Simulation summary

Crystal	Space group	Case	Method	Remark	Result	experiment
Al4 As1 P1 Sb2	Cm	+3% uniaxial strain along [001]	evGW0@r2SCAN	-	calculated smallest valence-to-conduction band gap at the same k-point 1.696 eV	-
Pb1 Se3 Te1 Zn3	Imm2	-	HSE06	-	calculated smallest valence-to-conduction band gap at the same k-point 1.765 eV	-
Rb2SnH5F	I4mm	+0.75% uniaxial strain along [100]	HSE06	-	calculated smallest valence-to-conduction band gap at the same k-point 3.215 eV; median optical transition energy E$_{med}$ 8.943 eV; strain energy 0.035 meV/atom; axial stress under uniaxial loading (tensile positive) 0.133 GPa	-
strontium hafnium selenide SrHfSe$_3$	Amm2	-	PBEsol	doubtful: the gap is so narrow that the bands may be crossed or inverted	calculated smallest valence-to-conduction band gap at the same k-point 0.621 eV	-
Sb2STe2	P2/m	-1% uniaxial strain along [010]	HSE06+D3	-	calculated smallest valence-to-conduction band gap at the same k-point 0.664 eV; median optical transition energy E$_{med}$ 2.311 eV; strain energy 0.655 meV/atom; axial stress under uniaxial loading (tensile positive) -0.692 GPa	-
C31H16Br2N9	P-1	at 1.5 GPa	HSE06+D3(BJ)	doubtful: the cell isn't fully relaxed	calculated smallest valence-to-conduction band gap at the same k-point 0.143 eV	-
α-N	Pa-3	+0.75% shear strain between [001] and [110]	DD-r2SCANH	-	calculated smallest valence-to-conduction band gap at the same k-point 14.57 eV	N2 (Pa-3): optical gap = 8.5 eV (film, 6 K, VUV absorption)
O3-NaScO$_2$	-	+2.25% shear strain between [0001] and [1-100]	HSE06	-	calculated smallest valence-to-conduction band gap at the same k-point 6.561 eV; median optical transition energy E$_{med}$ 10.39 eV; strain energy 0.955 meV/atom; shear component of the stress tensor 1.174 GPa	-
GaSCl	Amm2	-	r2SCAN+D4	-	calculated smallest valence-to-conduction band gap at the same k-point 3.224 eV	-
lead lanthanum bismuth oxide Pb$_2$LaBiO$_6$	C2/m	-	WC	-	calculated smallest valence-to-conduction band gap at the same k-point 1.736 eV	-
Ag1 Au1 C4 N4	P2/c	-	HSE06	-	calculated smallest valence-to-conduction band gap at the same k-point 4.024 eV	-
beta-SnSe	-	-1.5% biaxial strain in the (001) plane	M06-SX	-	calculated smallest valence-to-conduction band gap at the same k-point 0.898 eV	unstrained SnSe (orthorhombic (GeS-type, Pnma)): smallest direct gap = 1.07 eV (single crystal, 20 K, photoreflectance)
tin cadmium sulfide Sn$_3$CdS$_4$	P$\bar{4}$3m	-	PBEsol	doubtful: the gap is so narrow that the bands may be crossed or inverted	calculated smallest valence-to-conduction band gap at the same k-point 0.573 eV	-
gold aluminum titanium selenide AuAlTiSe$_4$	I$\bar{4}$	-	TASK	-	calculated smallest valence-to-conduction band gap at the same k-point 1.663 eV	-
Pb2SnZnS4	Pm	-	TASK	-	calculated smallest valence-to-conduction band gap at the same k-point 2.921 eV	-
C$_4$H$_8$N$_2$O$_2$Se	P$\bar{1}$	-0.5% biaxial strain in the (010) plane	DD-r2SCANH	-	calculated smallest valence-to-conduction band gap at the same k-point 5.003 eV	-